Simulation summary

In experiments on NaBr (Fm-3m), the highest zone-centre phonon is 135 cm⁻¹ (film, far-infrared transmission). At the PBE level, rock-salt NaBr in Fm-3m, cubic (remark: doubtful; without LO-TO splitting) shows a top zone-centre optical mode of 134 cm⁻¹.